Compound & Symmetry & Case & Method & Remark & Result & expt. \\
\hline
Ga5PSb4 & I-4 & - & PET-MAD-S 1.6 (machine-learned potential) & - & C44 44.53 GPa & - \\
CaY2CrO6 & R-3 & - & PBEsol+U & - & average DOS within approximately ±0.2 eV of the Fermi level 0.481 states/eV per atom; spin polarization ratio near the Fermi energy 100 %; maximum site-projected spin moment 2.342 μB & - \\
Pb2ScTaO6 & Pmm2 & - & MACE-MPA-0 (machine-learned potential) & - & volume per atom 14.2 Å^3/atom & - \\
PbSn4S5 & I4/mmm & -2% uniaxial strain along [001] & MACE-MPA-0 (machine-learned potential) & - & energy difference ΔE with respect to the unstrained lattice 3.681 meV per atom; applied uniaxial stress (σ > 0 for tension) -2.379 GPa & - \\
Ga5PAsSb3 & R3m & in the unit cell of In5PAsSb3 & GGA-PBEsol & - & mean distance to the closest neighbouring atom 2.659 angstrom; average distance from the Ga site to its 4 nearest neighbors 2.735 angstrom & - \\
AgIn & R-3m & (0001) in-plane biaxial strain of +2% & DFT-LDA & doubtful & average vF 11.65 10⁵ m/s & - \\
HfW2TiO8 & Pmmm & (010) in-plane biaxial strain of -0.8% & LAK & - & calculated Eg 0.00 eV & - \\
NbMoS3Se & - & sheet, εxx = +1.5%, other strain components zero, x ∥ shortest lattice vector & GGA-PBE & - & mean distance to the closest neighbouring atom 2.454 angstrom; separation of the outermost nuclei along the surface normal 3.251 angstrom; minimum first-shell distance around Nb 2.468 angstrom; longest Nb–neighbour distance in the first coordination sphere 2.622 angstrom & - \\
Ba3ZrSn2O9 & P4/mmm & (001) in-plane biaxial strain of +2.4% & PBE0@PBE & - & calculated direct band gap 3.516 eV & - \\
CdCrB3O7 & Cmme & - & r²SCAN & - & maximum site-projected spin moment 2.900 μB & - \\
rock-salt LaS & Fm-3m & - & r²SCAN & - & C44 24.18 GPa; Poisson's ratio (Voigt–Reuss–Hill average) 0.288; polycrystalline longitudinal elastic wave velocity vl 5.039 km s⁻¹; polycrystalline shear wave velocity 2.751 km s⁻¹; Debye temperature derived from elastic moduli 310.2 K & Debye temperature = 276 K (calorimetric, low-temperature specific heat) \\
cubic perovskite CaTiO3 & - & - & GGA-PBE & - & min. optical phonon freq. at Γ (imag. as negative) -147.1 cm-1; relative permittivity εr (electronic contribution, averaged over directions) 6.306 & CaTiO3 (Pnma): electronic permittivity = 6 (300 K) \\